Calculated properties

We ran r2SCAN+U on rubidium tetrafluoroferrate(III) [#189] and found that its cell volume per atom is 16.3 Å³/atom. When RbFeF4 (Pbcm) is measured, the volume is 15.10 Å³/atom (diffraction). When As2 Ga1 Rb1 Zn1 [#119] is calculated with r2SCAN, the ΔHf is -0.50 eV atom⁻¹. When Cr1 Mn1 S2 [#51] is calculated with r2SCAN, the ρ is 4.23 g/cc, the decomposition energy ΔEd (compound minus competing phases) is 68 meV per atom and the E_coh is 4.11 eV atom⁻¹. When As3 Cu2 Gd2 O1 [#129] is calculated with r2SCAN+rVV10, the ρ is 8.07 g/cc, the decomposition energy ΔEd (compound minus competing phases) is 0 meV per atom, the E_coh is 5.03 eV atom⁻¹ and the N(EF) is 0.37 per eV per atom. We ran r2SCAN on rubidium lithium molybdate [#82] and found that its net magnetization is 0.00 Bohr magnetons per atom. When Br1 F5 Mo2 [#8] is calculated with r2SCAN+rVV10, the ΔHf is -2.25 eV atom⁻¹. When Fe9 Li10 O19 [#12] is calculated with r2SCAN+U, the ΔHf is -1.93 eV atom⁻¹. When K2RuSb2 [Ibam] is calculated with HSE06, the calculated Eg is 0.00 eV. When K1 N2 Ni6 [#227] is calculated with r2SCAN+rVV10, the cell volume per atom is 13.0 Å³/atom. When Fr1 Po2 Sb1 [#166] is calculated with r2SCAN+rVV10, the incompressibility is 26 GPa. We ran r2SCAN on Ti3Sn [Pm-3n] and found that its calculated Eg is 0.00 eV. When CaU3O10 [P1] is calculated with r2SCAN, the ρ is 6.62 g/cc and the E_coh is 6.65 eV atom⁻¹. When Co2 Ir1 V5 [#115] is calculated with r2SCAN, the calculated Eg is 0.00 eV. We ran LAK on Mg2BeP2 [P-4m2] and found that its ρ is 2.17 g/cc. We ran G₀W₀@r2SCAN (with r2SCAN's spin-orbit coupling added) on Cd1 N3 O6 Tl1 [#8] and found that its calculated lowest direct G₀W₀ quasiparticle gap including SOC is 5.19 eV and its calculated direct QP gap minus fundamental QP gap (G_0W_0, SOC included) is 0.00 eV. We ran PBEsol's bands and phonons, by Fröhlich's formula on magnesium iodide [#227] and found that its Fröhlich coupling constant α of the more strongly coupled carrier is 2.8. We ran PBE on lithium metaplumbate [#12] and found that its ρ is 6.60 g/cc, its decomposition energy ΔEd (compound minus competing phases) is -12 meV per atom and its E_coh is 4.00 eV atom⁻¹. When molysite (ferric chloride) is calculated with r2SCAN, the magnetization μ_0M (r2SCAN) is 0.00 T. When GdMgPd [P-62m] is calculated with PBE, the incompressibility is 66 GPa. We ran r2SCAN on cubic perovskite strontium ferrate(IV) and found that its highest magnetic moment on any atom is 3.17 μB, its net magnetization is 0.81 T and its magnitude of the spin polarisation of the Fermi-level density of states is 10 %. In the lab, it shows an ordered moment of 2.96 μB (for Fe, at 2 K, by neutron diffraction, on a single crystal) and a saturation moment per atom of 0.7 μB (in a saturating field, 4 K, pulsed-field magnetization along [111]). We ran r2SCAN on La3AuO6 [P2/m] and found that its ΔHf is -2.92 eV atom⁻¹. When Ag1 C2 Mn6 Zn1 [#225] is calculated with r2SCAN, the ΔHf is -0.07 eV atom⁻¹. We ran r2SCAN on PtGa2MoO6 [Cmmm] and found that its ρ is 8.36 g/cc, its E_coh is 5.01 eV atom⁻¹ and its N(EF) is 0.209 per eV per atom. We ran r2SCAN on Co3 Ir1 Y2 [#166] and found that its ρ is 9.32 g/cc, its decomposition energy ΔEd (compound minus competing phases) is 42 meV per atom, its E_coh is 5.29 eV atom⁻¹ and its N(EF) is 0.45 per eV per atom. We ran r2SCAN on Ba3Nb2O8 [R-3] and found that its cell volume per atom is 17.5 Å³/atom. Experimentally, Ba3Nb2O8 (R-3m) has a volume of 17.29 Å³/atom (diffraction). When F7 Hf1 In1 [#38] is calculated with HSE06, the calculated min. direct gap is 7.22 eV, the ρ is 4.83 g/cc and the decomposition energy ΔEd (compound minus competing phases) is 33 meV per atom. We ran r2SCAN on ordered Hf0.5Zr0.5B2 [#65] and found that its net magnetization is 0.00 Bohr magnetons per atom. When Hg1 K2 Pb4 [#121] is calculated with r2SCAN+rVV10, the calculated Eg is 0.47 eV. We ran r2SCAN+rVV10 on NaOH·2H2O [#99] and found that its net magnetization is 0.00 Bohr magnetons per atom. We ran PBE on Ag1 P1 Sr1 [#194] and found that its ρ is 5.29 g/cc, its decomposition energy ΔEd (compound minus competing phases) is -63 meV per atom and its E_coh is 3.32 eV atom⁻¹. When Li2O [P63mc] is calculated with PBE, the ρ is 1.99 g/cc, the decomposition energy ΔEd (compound minus competing phases) is 40 meV per atom and the E_coh is 3.91 eV atom⁻¹. When Li2O (CaF2 type, Fm-3m) is measured, the density is 2.013 g/cm³. When Li2O (cubic, Fm-3m) is measured, the cohesive energy is 4.04 eV per atom (atomization enthalpy at 298 K, thermochemical cycle). When Cs2HgCl4 [I4/mmm] is calculated with r2SCAN, the cell volume per atom is 35.2 Å³/atom. When Cs2HgCl4 (Pnma) is measured, the volume is 35.38 Å³/atom (diffraction).